{"formula": "NiCu3", "sg": "Pm-3m", "case": "on the lattice of NiPt3", "xc": "HSE12s", "largest local spin magnetic moment μ_spin [μB]": 1.726}
{"formula": "CaMo2O4", "sg": "I4_1/amd, tetragonal", "case": "[100] axis strained by +3.6%, remaining dimensions unchanged", "xc": "DFT (PBEsol)", "largest local spin magnetic moment μ_spin [μB]": 1.182, "elastic strain energy [meV atom⁻¹]": 16.10, "uniaxial normal stress (compression negative) [GPa]": 12.10}
{"formula": "R-phase BiFeO3", "case": "under uniaxial strain of -1% in the [0001] direction", "xc": "TM", "largest local spin magnetic moment μ_spin [μB]": 3.758, "elastic strain energy [meV atom⁻¹]": 0.644, "uniaxial normal stress (compression negative) [GPa]": -1.329, "observed": "unstrained BiFeO3 (rhombohedrally distorted perovskite, R3c): ordered moment = 4.11 μB (single crystal, for Fe)"}
{"formula": "NiZrO3", "sg": "R-3", "case": "+1.5% biaxial strain in the (10-10) plane, other dimensions held", "xc": "DFT-LDA", "largest local spin magnetic moment μ_spin [μB]": 1.517}
{"formula": "Na2MoF5", "sg": "P4/mmm, tetragonal", "xc": "r2SCAN meta-GGA", "remark": "not the ground state", "largest local spin magnetic moment μ_spin [μB]": 1.895}
{"formula": "CsOsF6", "sg": "R-3", "case": "+1.5% uniaxial strain along [1-100]", "xc": "r²SCAN0", "largest local spin magnetic moment μ_spin [μB]": 2.396}
{"formula": "stannite-type CuMn2InSe4", "case": "(001) in-plane biaxial strain of -1.5%", "xc": "r²SCAN+rVV10", "largest local spin magnetic moment μ_spin [μB]": 4.318, "elastic strain energy [meV atom⁻¹]": 1.808, "average in-plane stress (tensile positive) [GPa]": -0.801}
{"formula": "Na2MnSnS4", "sg": "I-4, tetragonal", "xc": "DFT-LDA", "largest local spin magnetic moment μ_spin [μB]": 4.058}
{"formula": "LiTiTe2", "sg": "P-3m1, trigonal", "case": "cell parameters taken from LiScTe2", "xc": "HSE06 hybrid DFT", "largest local spin magnetic moment μ_spin [μB]": 0.996}
{"formula": "MgNiO2", "sg": "Pmmm, orthorhombic", "case": "under uniaxial strain of -3% in the [001] direction", "xc": "PBEsol+U", "largest local spin magnetic moment μ_spin [μB]": 1.708}
{"formula": "LaNiO4", "sg": "P-1", "xc": "r2SCAN meta-GGA", "largest local spin magnetic moment μ_spin [μB]": 0.791}
{"formula": "CoMnO3", "sg": "R3, rhombohedral", "case": "cell parameters taken from CoNbO3", "xc": "SOGGA", "largest local spin magnetic moment μ_spin [μB]": 2.959}